First-principles data

formula  symmetry  case  method  remark  result  measured
Cr2 Ga1  I4/mmm, tetragonal  -  r²SCAN  -  maximum local magnetic moment 2.63 μB; magnetisation μ0M 0.00 T; magnitude of the spin polarization at the Fermi level 0.00 %; energy of the lowest non-ferromagnetic order relative to the ferromagnetic state -308 meV per magnetic atom  -
Na3AlAs2  Ibam  (010) surface  r²SCAN  -  surface energy 0.34 J/m2  -
Cu4 Hf1 Se4  P-43m, cubic  -  r²SCAN  -  net magnetization 0.00 μB per atom  -
Mn1 Ni2 O24 P6 Ti3  R3, rhombohedral  -  r2SCAN+U  -  rigidity modulus 59 GPa; tensile modulus 153 GPa  -
B1 Cu2 In1 Se4  I-4, tetragonal  -  r2SCAN, Reuss's bound at 300 K  -  bulk modulus in the Reuss approximation at T = 300 K from the r2SCAN meta-GGA 71.5 GPa  -
Hf2 Zn3  I4/mmm, tetragonal  -  r²SCAN  -  ρph(300 K) along the best-conducting direction (r2SCAN) 19.51 μΩ-cm; r2SCAN electrical resistivity anisotropy ratio (max/min) 2.72; r2SCAN electron-phonon resistivity at 77 K in the Ziman approximation 4.81 μΩ-cm; temperature coefficient of the phonon-limited resistivity at 300 K 0.348 % per K; Drude relaxation time at 300 K (r2SCAN) 8.7 fs; r2SCAN plasma frequency 4.77 eV  -
α-Cu3V2O8  P-1, triclinic  -  Boltzmann equation in r2SCAN+U  without scattering by spins  ratio of κph along the most conductive direction to that along the least conductive (300 K, Boltzmann equation, r²SCAN+U) 2.84; lowest directional κL at 300 K (r2SCAN+U, phonon BTE) 1.45 W m-1 K-1; κl,avg at T = 300 K from r²SCAN+U 2.80 W m-1 K-1  -
InTe  P63/mmc  -  derived from AMSET without the carriers' screening of phonons (r2SCAN's bands fitted to HSE06's, with spin-orbit coupling), and from the phonons' Boltzmann equation (r2SCAN+rVV10)  -  dimensionless figure of merit at 300 K, optimised over hole concentration, using the computed phonon thermal conductivity 0.0325  -
sulvanite Cu3NbS4  -  -  PBEsol, with the gap widened to HSE06's  -  high-frequency dielectric constant with the band gap corrected to the HSE06 value 5.8; total (electronic + ionic) dielectric constant with the gap shifted to that of HSE06 6.0  -
Cu1 Zn7  Fm-3m, cubic  -  r²SCAN  -  bandwidth of hyperbolic dispersion 0.00 eV; C* 3; L* 95; CIELAB a* -1; CIELAB yellow-blue coordinate b* 2; plasma energy (minimum over polarisation directions) 9.63 eV  -
(102)-oriented ordered Mg0.25Zn0.75Te surface  I-42m, tetragonal  -  r²SCAN  -  surface energy 0.33 J/m2  -
α-Bi2O2(SeO3)  -  -  r2SCAN with independent particles and HSE06's gap  -  Abbe number 24.1; polarization-dependent absorption edge shift 0.31 eV; independent-particle electronic dielectric constant 4.47; photovoltaic efficiency limit for an absorber thickness of 500 nm 0.0 %; optical absorption coefficient α at 589 nm 0.00 per μm  -
Hg1 Mg1 P4 Si2  I-4, tetragonal  temperature: 900, carriers: holes, doping: 19  r²SCAN  -  AMSET hole mobility along the second-best axis at 900 K 7 cm²/Vs; fraction of hole scattering due to polar phonons in the pure crystal at 900 K 87 %; hole POP scattering rate at 900 K (undoped crystal) 173.7 per ps; hole drift mobility μ computed using AMSET at a carrier density of 10¹⁹ cm⁻³ and 900 K 6 cm²/Vs; AMSET-predicted p-type electrical conductivity at a carrier density of 10¹⁹ cm⁻³ and T = 900 K 10 S/cm; AMSET best-axis power factor S²σ at optimal hole doping at 900 K 28.4 μW/(cm K²)  -
monoclinic wolframite ScNbO4  -  -  r2SCAN with independent particles and HSE06's gap, where absorption reaches 1 per μm  by direct transitions alone, 0.10 eV above the indirect gap  optical absorption edge taken at α = 1 μm⁻¹ 5.30 eV  -
Ba3 Nb4 O12  Im-3m, cubic  -  phonons alone in r2SCAN, at 300 K  -  electron λ_mfp (300 K, r2SCAN, any SOC correction applied) 12.5 nm; phonon-limited electrical resistivity at 300 K 19.03 μΩ-cm  -
YPdAg  Pnma  -  r2SCAN+rVV10  -  bulk modulus B0 102 GPa  -
C2 K2 Pd1  P-3m1, trigonal  temperature: 300  Boltzmann equation in the hybrid HSE06  -  average κL at 300 K (HSE06, BTE) 5.63 W m-1 K-1; smallest principal value of the HSE06 BTE lattice thermal conductivity tensor at 300 K 1.80 W m-1 K-1; HSE06 Boltzmann-transport lattice thermal conductivity anisotropy (highest/lowest direction) at 300 K 7.38; average fractional linewidth Γ/ω at T = 300 K from the HSE06 phonon BTE 3.60 %; coherence fraction κC/κL at 300 K (HSE06, BTE) 4.00 %  -
α′-Ga2S3  Cc, monoclinic  -  r²SCAN  -  maximum directional lattice thermal conductivity at 300 K from the Boltzmann transport equation with r2SCAN 10.76 W m-1 K-1  -
(211)-oriented C1 N1 Zr4 surface  Imma, orthorhombic  -  r²SCAN  -  surface energy 2.04 J/m2  -
Ag1 Be2 Ga1 Se4  I-42m, tetragonal  -  r²SCAN  -  κ_lat along the a axis at 300 K from the phonon Boltzmann equation in r2SCAN 6.01 W m-1 K-1; κL along b at 300 K (r2SCAN, phonon BTE) 6.01 W m-1 K-1; c-axis κ_lat at 300 K from first-principles Boltzmann transport (r²SCAN) 4.77 W m-1 K-1; phonon mean-free-path at a normalised accumulated thermal conductivity of 0.5 at 300 K (Peierls–Boltzmann equation, r²SCAN) 69.5 nm; isotopically pure average lattice thermal conductivity at 300 K (r2SCAN, BTE) 5.74 W m-1 K-1; r2SCAN four-phonon scattering fraction for heat-carrying modes at 300 K 15.3 %  -
C1 P1 V3  Cmcm, orthorhombic  -  r²SCAN  -  bulk modulus B0 238 GPa  -
chalcopyrite BeSiAs2  I-42d, tetragonal  -  r²SCAN  -  maximum directional lattice thermal conductivity at 300 K from the Boltzmann transport equation with r2SCAN 124.49 W m-1 K-1  -
(0001)-oriented Ga2 Mg2 Se3 Te2 surface  P-3m1, trigonal  -  r2SCAN+rVV10  -  surface energy 0.13 J/m2  -
(11-20)-oriented Co3 Fe2 Ge1 surface  P-3m1, trigonal  -  r²SCAN  -  surface energy 2.22 J/m2  -
BiZn2VO6  P-1  -  r²SCAN  -  κ_lat along the a axis at 300 K from the phonon Boltzmann equation in r2SCAN 1.77 W m-1 K-1; κL along b at 300 K (r2SCAN, phonon BTE) 2.06 W m-1 K-1; c-axis κ_lat at 300 K from first-principles Boltzmann transport (r²SCAN) 1.41 W m-1 K-1; phonon mean-free-path at a normalised accumulated thermal conductivity of 0.5 at 300 K (Peierls–Boltzmann equation, r²SCAN) 16.5 nm; isotopically pure average lattice thermal conductivity at 300 K (r2SCAN, BTE) 1.77 W m-1 K-1; four-phonon contribution to the total scattering rate of heat-carrying phonons at 300 K (BTE, r2SCAN) 19.3 %  -
pilsenite (Bi4Te3)  R-3m, rhombohedral  -  DFT-LDA  -  atomic volume 32.9 Å³ per atom  volume 34.22 Å³/atom (diffraction)
Ag1 Mn2 O8 P2  P-1, triclinic  -  r2SCAN+U  -  maximum local magnetic moment 4.13 μB; magnetisation μ0M 0.64 T; energy of the lowest non-ferromagnetic order relative to the ferromagnetic state 3 meV per magnetic atom  -
Ir1 Li1  P-6m2, hexagonal  -  r²SCAN  -  atomic volume 13.2 Å³ per atom  volume 13.36 Å³/atom (diffraction)
Ga1 Pd3 Sc2  P-3m1, trigonal  -  r²SCAN  -  atomic volume 16.6 Å³ per atom  -
Cd2 Cu1 Ga1 Te4  I-42m, tetragonal  -  r2SCAN+rVV10  -  bulk modulus B0 49 GPa  -
Cu2CoO4  Fd-3m  -  Boltzmann equation in r2SCAN+U  -  proportion of κ_lat due to intermode phonon tunnelling at 300 K (Boltzmann transport, r²SCAN+U) 1.66 %; average phonon linewidth-to-frequency ratio at 300 K from the Boltzmann transport equation with r2SCAN+U 0.65 %  -
Ce1 Cs1 Se4 Si1  P2_12_12_1, orthorhombic  -  r²SCAN  -  E_form -1.50 eV/atom  -